Task: estimate the non-SCC DFTB (tight binding) result for alpha-quartz silica [P3$_2$21] (biaxially strained by +1% in the (0001) plane).
Answer: strain energy E$_s$ 0.564 meV per atom and half-trace of the in-plane stress tensor (compression negative) 0.729 GPa

Task: estimate the PBE result for Ga$_2$Ni$_3$Sb$_2$ [C2/m].
Answer: electronic density of states near the Fermi level (within about 0.2 eV) 0.468 states/eV per atom

Task: estimate the LDA result for tantalum pentoxide [Cmmm] (biaxially strained by -1% in the (010) plane) (remark: doubtful).
Answer: electron band mass 0.38 m_0

Experiment gives unstrained Mg (hcp, P63/mmc) a highest zone-centre phonon of 7.23 THz (290 K, Γ3+ mode, from force-constant fit to measured phonon data).
Task: estimate the PBE result for hcp magnesium [P6$_3$/mmc] (biaxially strained by -1.5% in the (10-10) plane) (remark: without LO-TO splitting).
Answer: top zone-centre optical mode 258 cm^-1

Q: What does r2SCAN give for W2TiRuO8 [Pm] (+0.5% biaxial strain in the (001) plane)?
A: The electronic density of states near the Fermi level (within about 0.4 eV) is 0.373 states/eV per atom.

Task: estimate the PBE+U result for ordered Mg$_{0.6}$Zn$_{0.4}$O [R-3m].
Answer: reciprocal of the direction-averaged inverse hole effective mass 1.327 m_0

Q: What does SevenNet-0 (machine-learned potential) give for CuYOTe [Pmm2] (remark: without LO-TO splitting)?
A: The top zone-centre optical mode is 368 cm^-1.

Task: estimate the r2SCAN result for ordered Ga$_{0.5}$Al$_{0.5}$P [Cm] (uniaxial strain ∥ [010]: +2.4%).
Answer: electron band mass 0.34 m_0

Q: What does PBE give for Al2AsSb [P-4m2]?
A: The ρ is 3.896 g cm⁻³, the average nearest-neighbor distance ⟨d$_{NN}$⟩ is 2.559 Å, the lattice parameter a is 4.229 Å, the lattice constant c is 5.974 Å and the average distance from the Al site to its 4 nearest neighbors is 2.590 Å.

Measurements on ZnTe (F-43m) find a volume of 28.22 Å³/atom (diffraction).
Task: estimate the r2SCAN result for rock-salt ZnTe [Fm-3m].
Answer: V/N 23.5 Å³/atom

Q: What does PET-OMat-S (machine-learned potential) give for Cu$_2$NCl [P3m1]?
A: The elastic stiffness coefficient c$_{44}$ is 12.37 GPa, the Poisson's ratio (Hill) is 0.342, the longitudinal acoustic velocity (polycrystalline average) is 4.211 km s⁻¹, the polycrystalline shear wave velocity is 2.063 km s⁻¹ and the Debye temperature from elastic constants is 280.6 K.

Q: What does PBE+D3(BJ) give for ordered Ge$_{0.5}$Si$_{0.5}$N [R3m] (biaxially strained by -1% in the (0001) plane)?
A: The calculated band-gap energy is 1.69 eV.